First-principles data

BEEF-vdW, with its ensemble's spread run on α-P4S3 finished: heat of formation = -0.17 eV per atom [experiment: formation enthalpy = -154.2 kJ/mol (298 K)]
revPBE+D3 run on rock-salt EuO finished: calculated band-gap energy = 0.00 eV [experiment: optical gap = 1.11 eV (rock-salt, 300 K)]
r2SCAN+rVV10 run on cubic BAs finished: bulk modulus B = 143 GPa [experiment: bulk modulus = 148 GPa (cubic)]
r2SCAN+D4 run on Y2Fe14B (P42/mnm) finished: heat of formation = -0.09 eV per atom
PBE0 run on α-V2O5 finished: calculated smallest valence-to-conduction band separation at the same k-point = 4.84 eV [experiment: smallest direct gap = 2.3 eV (powder, diffuse reflectance)]
MS2 run on CoP2 (P21/c) finished: average volume per atom = 12.9 Å3/atom
MACE-MPA-0 (a learned potential that was trained on PBE), at its own relaxed structure and not DFT's run on orthorhombic Co2Si finished: average volume per atom = 10.6 Å3/atom [experiment: volume = 10.89 Å³/atom (diffraction)]
revPBE+D3 run on Ba2GdNbO6 double perovskite (I4/m) finished: high-frequency dielectric constant = 4.95
QSGW with the vertex run on orthorhombic PdSe2 (Pbca), on the r2SCAN structure finished: calculated smallest valence-to-conduction band separation at the same k-point = 1.48 eV
BEEF-vdW run on full-Heusler Fe2MnSi finished: length of lattice vector a = 5.605 Å [experiment: a = 5.663 Å (L21, 298 K)]
BEEF-vdW run on BiTeCl (P63mc) finished: heat of formation = -0.68 eV per atom [experiment: formation enthalpy = -165.2 kJ/mol (298 K, from decomposition vapour pressure data)]
DFT-r2SCAN run on In4Te3 (Pnnm) finished: heat of formation = -0.40 eV per atom [experiment: formation enthalpy = -235.5 kJ/mol, or -0.3487 eV/atom (powder, 298.15 K, bomb calorimetry of the reaction with Te to InTe)]
r2SCAN with independent particles and HSE06's gap, where absorption reaches 1 per μm run on Sr2ZnSn2OS6 (P-421m), on the r2SCAN structure finished: calculated optical band gap = 3.19 eV [experiment: band gap = 3.52 eV]
BEEF-vdW, with its ensemble's spread run on D88 Zr5Si3 finished: heat of formation = -0.82 eV per atom [experiment: formation enthalpy = -137.6 kcal/mol (298 K)]
SCAN run on C15 Laves phase CeIr2 finished: magnetization M = 0.15 μ_B/atom
DFT-HSE06 run on YInO3 (P63cm) finished: calculated band-gap energy = 3.60 eV [experiment: band gap = 3.8 eV (powder, diffuse reflectance edge)]
SCAN run on CsCeCdSe3 (Cmcm) finished: average volume per atom = 33.7 Å3/atom [experiment: volume = 32.91 Å³/atom (153 K, diffraction)]
DFT (LDA) run on BeAlSiO4(OH) (P21/c) finished: heat of formation = -2.92 eV per atom [experiment: formation enthalpy = -2533 kJ/mol, or -2.9169 eV/atom (euclase, 298 K)]
revTPSS run on δ-TaN (Fm-3m) finished: heat of formation = -0.94 eV per atom [experiment: TaN (hexagonal): formation enthalpy = -251 kJ/mol, or -1.3 eV/atom (298 K)]
PBE0 run on Cs2MgSn3Se8 (P212121), r2SCAN+rVV10 optimized structure finished: calculated band-gap energy = 2.81 eV [experiment: band gap = 1.92 eV (orthorhombic)]
PBE+D3 run on Ba2GdInSe5 (Cmc21) finished: length of lattice vector a = 4.276 Å, unit cell dimension b = 18.707 Å, unit cell dimension c = 13.221 Å [experiment: a = 4.269, b = 18.79, c = 13.269 Å (153 K, diffraction, on the paper's own axes)]
DFT-PBEsol run on Rb4Ge(P2S6)2 (C2/c) finished: length of lattice vector a = 12.248 Å, unit cell dimension b = 8.098 Å, unit cell dimension c = 23.590 Å, β = 100.43 deg
r2SCAN+U run on fluorite TbO2 (Fm-3m), 4f electrons in the valence finished: μ_spin(Tb) = 6.54 μB [experiment: ordered moment = 6.25 μB (for Tb)]
B3LYP run on Ruddlesden-Popper Ba3Zr2S7 (P42/mnm), r2SCAN+rVV10 optimized structure finished: calculated smallest valence-to-conduction band separation at the same k-point = 2.10 eV [experiment: band gap = 1.28 eV (single crystal, 295 K, photoluminescence peak)]